{"formula": "orthorhombic zinc germanium nitride", "sg": "#33", "case": "biaxially strained by +4.5% in the (001) plane", "expt.": "unstrained ZnGeN2 (Pna21): volume = 11.40 Å³/atom (diffraction)", "xc": "MACE-MPA-0 (machine-learned potential)", "cell volume per atom [A^3/atom]": 12.7}
{"formula": "InGaPAs", "sg": "P3m1", "xc": "DFT-PBE", "cell volume per atom [A^3/atom]": 25.1}
{"formula": "scandium tantalate", "sg": "#115", "xc": "DFT (r2SCAN)", "cell volume per atom [A^3/atom]": 10.6}
{"formula": "Cd₂SnSiO₆", "sg": "#146", "xc": "DFT (r2SCAN)", "cell volume per atom [A^3/atom]": 11.6}
{"formula": "TaMo₃S₈", "sg": "#187", "case": "biaxially strained by -1% in the (0001) plane", "xc": "PBE+D3(BJ)", "cell volume per atom [A^3/atom]": 17.4}
{"formula": "BaZn₂As₂", "sg": "#62", "expt.": "volume = 23.19 Å³/atom (diffraction)", "xc": "PET-OMAD-S+D3(BJ) (machine-learned potential)", "cell volume per atom [A^3/atom]": 21.5}
{"formula": "TaW3O8", "sg": "Pmmm", "xc": "DFT-PBEsol", "cell volume per atom [A^3/atom]": 11.1}
{"formula": "NiCoSi", "sg": "#216", "xc": "DFT (LDA)", "cell volume per atom [A^3/atom]": 11.9}